| Formula | Symmetry | System | Method | Result | observed |
|---|---|---|---|---|---|
| face-centered cubic gold | - | - | PBE | bulk modulus 141 GPa | bulk modulus = 173.2 GPa (298 K, isothermal) |
| O12SeTe3 | P4/m, tetragonal | pressurized to 5 GPa | PBEsol | lattice constant a 5.090 Å; lattice constant c 7.431 Å; density 5.639 g/cm³; mean distance to the nearest neighbour 1.844 Å; shortest distance from Te to its first shell of neighbours 1.857 Å; longest distance from Te to its first shell of neighbours 1.943 Å | - |
| AlAsInSb | P3m1, trigonal | - | revPBE | calculated band gap 0.00 eV | - |
| θ-Ni2Si | P63/mmc | - | PBEsol | volume 10.6 Å³ per atom | volume = 10.22 Å³/atom (diffraction) |
| Mn2O5Sr2 | Pbam, orthorhombic | nonmagnetic calculation | PBEsol | lattice constant a 5.344 Å; lattice constant b 10.49 Å; lattice constant c 3.762 Å; density 5.749 g/cm³; mean distance to the nearest neighbour 2.012 Å | Mn2O5Sr2 (Pbam): a = 5.523, b = 10.761, c = 3.811 Å (diffraction, on the paper's own axes) |
| LuO8ScTa2 | Cm, monoclinic | - | PBEsol | mean distance from the Lu site to its 7 nearest neighbours 2.315 Å | - |
| Cd2V2O7 | C2/m | - | HSE06 | calculated band gap 3.91 eV | - |
| Cd2HgTe3 | P3m1, trigonal | - | r2SCAN | volume 35.4 Å³ per atom | - |